At the r2SCAN+rVV10 with HSE06 band edges level, F-43m AlAs(110) deposited on Fd-3m ZnAl$_2$O$_4$(110) shows a band offset VBM(AlAs) − VBM(ZnAl$_2$O$_4$) of 3.19 eV and a band offset CBM(AlAs) − CBM(ZnAl$_2$O$_4$) of -0.871 eV. According to r2SCAN with HSE06 band edges, the interface between Hf$_3$Sr and HfO$_2$ (remark: a learned potential made the glass; doubtful) has a hole barrier height of 4.60 eV. At the r2SCAN+rVV10 level, Lu$_2$Hf$_4$Ga$_3$N$_3$ (Cmcm, no. 63) (partner: Cu(111)) shows a DFT (r2SCAN+rVV10) work of adhesion to the copper (111) surface of 4.05 J m⁻² and a wetting ratio with the copper (111) surface calculated using r2SCAN with the rVV10 van der Waals correction of 1.09. According to r2SCAN+rVV10, Fm-3m ScSb(100) on Pm-3m BaSnO3(100) has a d$_{min}$ (film–substrate) of 2.28 angstrom and an interface dipole barrier of 0.734 eV. According to r2SCAN+rVV10, Immm CsS(101) with a P-3m1 MgBr$_2$(0001) overlayer, fit 2 has a work of separation per unit area of 0.136 J m⁻², a d$_{min}$ (film–substrate) of 3.63 angstrom and an interface dipole barrier of 0.341 eV. According to r2SCAN+rVV10 with HSE06 band edges, R-3m CdCN$_2$(01-12) deposited on Fm-3m CaO(100) has a band offset VBM(CdCN$_2$) − VBM(CaO) of 0.446 eV and a band offset CBM(CdCN$_2$) − CBM(CaO) of -1.27 eV. At the r2SCAN+rVV10 with HSE06 band edges level, Im-3m Mo(111) on Fm-3m BaF2(111) (remark: this method failed a lab check: a barrier's change between two metals on one substrate) shows an electron barrier height of 2.40 eV and a hole barrier height of 6.44 eV. At the r2SCAN level, Sc6Zn2N (Fm-3m) shows a bulk modulus K of 81 GPa. According to r2SCAN+rVV10 with HSE06 band edges, Pnnm CaCl$_2$(100) deposited on C2/m BiSe$_2$(10-1), fit 2 has a band offset VBM(CaCl$_2$) − VBM(BiSe$_2$) of -2.87 eV and a band offset CBM(CaCl$_2$) − CBM(BiSe$_2$) of 3.23 eV. At the r2SCAN level, the interface between Sr$_3$Pt and HfSiO$_4$ (remark: a learned potential made the glass; this method failed a lab check: effective work function on HfO₂) shows an effective work function of 3.64 eV. According to r2SCAN+rVV10 with HSE06 band edges, Fm-3m LiF(100) deposited on P6$_3$/mmc WS$_2$(0001), fit 2 has a band offset VBM(LiF) − VBM(WS$_2$) of -3.91 eV and a band offset CBM(LiF) − CBM(WS$_2$) of 6.43 eV. At the r2SCAN+rVV10 level, P2$_1$/c HfO$_2$(111) with a Cmcm NiB(110) overlayer shows a d$_{min}$ (film–substrate) of 1.88 angstrom and an interface dipole barrier of 0.728 eV. According to r2SCAN, MgIn$_2$GeN$_4$ (I-42m, no. 121) has a modulus of rigidity (G) of 70 GPa and a Young modulus of 181 GPa. According to r2SCAN, Ti$_4$GaC$_3$ MAX phase has a modulus of rigidity (G) of 149 GPa and a Young modulus of 353 GPa. According to r2SCAN+rVV10, Fddd Sc2Te3(001) on R3m BaTiO3(11-20) has a work of separation per unit area of 1.28 J m⁻², a d$_{min}$ (film–substrate) of 1.91 angstrom and an interface dipole barrier of 0.738 eV. At the r2SCAN+rVV10 level, Pm-3m CsPbBr$_3$(110) with a Fm-3m Au(110) overlayer, fit 2 (remark: this method failed a lab check: work of separation) shows a work of separation per unit area of 0.576 J m⁻². According to HSE06 + spin-orbit coupling, the GaAs$_{1-x}$Sb$_x$ (x = 0.625)/AlAs interface, strained to In$_{0.175}$Ga$_{0.825}$As (001) has a band offset CBM(AlAs) − CBM(GaAs$_{0.375}$Sb$_{0.625}$) of -0.107 eV, a band offset VBM(GaAs$_{0.375}$Sb$_{0.625}$) − VBM(AlAs) of 1.28 eV, a calculated band gap E$_g$ of GaAs$_{0.375}$Sb$_{0.625}$ of 0.728 eV and a calculated band gap E$_g$ of AlAs of 1.90 eV. According to r2SCAN+rVV10 with HSE06 band edges, P4/nmm LaOBr(001) deposited on R-3m Bi$_2$Se$_3$(0001) has a band offset VBM(LaOBr) − VBM(Bi$_2$Se$_3$) of -1.89 eV and a band offset CBM(LaOBr) − CBM(Bi$_2$Se$_3$) of 2.92 eV. At the HSE06 + spin-orbit coupling level, the CdSe/MgSe$_{1-x}$Te$_x$ (x = 0.75) interface, strained to ZnTe (001) shows a band offset CBM(MgSe$_{0.25}$Te$_{0.75}$) − CBM(CdSe) of 1.57 eV, a band offset VBM(CdSe) − VBM(MgSe$_{0.25}$Te$_{0.75}$) of -0.216 eV, a calculated band gap E$_g$ of CdSe of 1.38 eV and a calculated band gap E$_g$ of MgSe$_{0.25}$Te$_{0.75}$ of 2.73 eV. According to r2SCAN+rVV10 with HSE06 band edges, P4/nmm HfSiS(001) on F-43m BeS(110), fit 2 (remark: this method failed a lab check: a barrier's change between two metals on one substrate) has an electron barrier height of 1.69 eV and a hole barrier height of 2.39 eV. At the r2SCAN+rVV10 with HSE06 band edges level, a TeO$_2$/GaS van der Waals heterostructure shows a band offset CBM(TeO$_2$) − CBM(GaS) of 0.588 eV. According to HSE06 + spin-orbit coupling, the Al$_x$Ga$_{1-x}$N (x = 0.25)/AlN interface, strained to AlN (0001) (remark: this method failed a lab check: barrier for holes) has a band offset VBM(Al$_{0.25}$Ga$_{0.75}$N) − VBM(AlN) of 0.642 eV. According to r2SCAN+rVV10, R-3c Al$_2$O$_3$(0001) with an Im-3m Ta(111) overlayer (remark: this method failed a lab check: work of separation) has a work of separation per unit area of 3.49 J m⁻². According to r2SCAN, 2H-BaNiO3 (P63/mmc) has a V/N of 13.2 A^3/atom. As measured, BaNiO3 (P63/mmc) has a volume of 13.20 Å³/atom (diffraction).